Simulation summary

RbPt2Ge2 in I4/mmm
functional: r2SCAN
volume: 24 Å³/atom

Be3 Cu1 K2 P3 in #186
functional: r²SCAN+rVV10
volume: 18 Å³/atom

BiAu3Se3 in R3c
functional: r²SCAN+D4
density: 10.02 g/cm³
energy above competing phases: 37 meV/atom

dolomite-type TmCr(BO3)2
functional: PBE
bulk modulus: 166 GPa

Be1 Br4 Li4 Te1 in #156
functional: r2SCAN
net moment: 0.0 μB/atom

thallium tetrathiophosphate (Tl3PS4) in #2
functional: an optimally tuned hybrid with spin-orbit coupling
calculated band gap: 2.8 eV
experiment: Tl3PS4 (Pnma): band gap = 2.2 eV (from P K emission and absorption edges, error 0.3 eV, X-ray emission and absorption)

zircon-type YAsO4 in I41/amd
functional: r2SCAN
volume: 13 Å³/atom
experiment: volume = 12.40 Å³/atom (diffraction)

Pt1 Sn1 Tm1 in #189
functional: PBE
bulk modulus: 113 GPa